Computed values

[LAK] LaAl in Cmcm: mean atomic volume = 27.7 Å³/atom
[RPBE] lanthanum oxytelluride (La2O2Te) in I4/mmm, #139: mean atomic volume = 23.3 Å³/atom [experiment: volume 22.26 Å³/atom (diffraction)]
[r²SCAN0] hexagonal yttrium indium oxide in P63cm, #185: mean atomic volume = 13.8 Å³/atom [experiment: volume 13.86 Å³/atom (diffraction)]
[DFT (LDA)] KY(TeO3)2 in Pnma, #62: mean atomic volume = 15.8 Å³/atom [experiment: volume 17.39 Å³/atom (298 K, diffraction)]
[optB86b-vdW] C15 TaV2 in Fd-3m, #227: mean atomic volume = 14.8 Å³/atom [experiment: volume 15.29 Å³/atom (diffraction)]
[DFT-PBE] LuAu2 in I4/mmm, #139: mean atomic volume = 20.4 Å³/atom
[rVV10] zinc antimonate (ZnSb2O6) in P42/mnm, #136: mean atomic volume = 12.0 Å³/atom [experiment: volume 11.19 Å³/atom (diffraction)]
[revPBE] α-manganese(II) sulfide: mean atomic volume = 17.5 Å³/atom [experiment: volume 17.82 Å³/atom (diffraction)]
[PET-MAD (a learned potential that was trained on r²SCAN), at its own relaxed structure and not DFT's] LiOH in P4/nmm: mean atomic volume = 8.6 Å³/atom [experiment: volume 9.08 Å³/atom (diffraction)]
[BEEF-vdW] Co3S4 in Fd-3m: mean atomic volume = 15.1 Å³/atom [experiment: volume 14.91 Å³/atom (diffraction)]
[HSEsol] CdI2-type MgI2 in P-3m1: mean atomic volume = 34.9 Å³/atom [experiment: volume 34.18 Å³/atom (150 K, diffraction)]
[r²SCAN+D4] strontium gallate (SrGa2O4) in P21/c, #14: mean atomic volume = 14.2 Å³/atom [experiment: volume 14.42 Å³/atom (diffraction)]